Within PBEsol, rocksalt BaSe (space group Fm-3m, cubic) (uniaxial [110] strain of -1.5%) (remark: doubtful) is found to have a me* of 0.39 m_0. Within mBJ, rocksalt ZnO (space group Fm-3m, cubic) is found to have a theoretical lowest direct bandgap of 4.420 eV. Experiment gives ZnO (P63mc) a band gap of 3.4 eV. B3 BeSe (P = 10 GPa) was studied in PBEsol, where its arithmetic mean of the Voigt and Reuss shear moduli equals 60.18 GPa, its aggregate Young's modulus Y (VRH) equals 154.1 GPa, its single-crystal elastic constant C11 equals 171.5 GPa, its single-crystal elastic constant C12 equals 89.78 GPa and its single-crystal elastic constant C44 equals 77.99 GPa. In5Sn (space group R32) was studied in vdW-DF-cx, where its formation enthalpy equals 0.0 eV/atom. 2H-AlN was studied in PBEsol, where its lattice parameter along the a axis equals 3.115 Å, its c equals 4.989 Å, its ρ_calc equals 3.248 g cm⁻³, its nearest-neighbor distance averaged over all atoms equals 1.893 Å and its average bond length from Al to its 4 closest atoms equals 1.896 Å. Experiment gives it a = 3.111, c = 4.978 Å and a density of 3.26 g/cm³ (hexagonal, theoretical). B2 ScPt (space group Pm-3m) was studied in PET-OMAD-S (machine-learned potential), where its atomic volume equals 17 Å^3/atom. Experimentally, it has a volume of 17.48 Å³/atom (diffraction). Within PW91, halite (NaCl) is found to have a theoretical lowest direct bandgap of 5.180 eV. Measurements on NaCl (Fm-3m) find a band gap of 8.5 eV (rock-salt, approximate). Within MACE-MPA-0 (machine-learned potential), ordered Ta₀.₅Nb₀.₅Ru (space group P4/mmm, tetragonal) is found to have a lowest zone-centre optic mode frequency (negative when imaginary) of 74.56 cm-1. Within r2SCAN, NbMo₂ (space group I4/mmm, tetragonal) is found to have a compression modulus of 240 GPa. ZrIr₂Zn (space group Fm-3m, cubic) was studied in PET-OMAD-S (machine-learned potential), where its speed of sound (longitudinal, polycrystalline) equals 4.560 km s⁻¹, its polycrystalline shear wave velocity equals 2.173 km s⁻¹ and its elastic Debye temperature θD equals 292.8 K. YScIn₂N₄ (space group R3m, rhombohedral) was studied in PBEsol (remark: without LO-TO splitting), where its top zone-centre optical mode equals 589 cm-1. Within PBEsol, ZrNbC₂ (space group P4/mmm, tetragonal) is found to have an atomic volume of 12 Å^3/atom.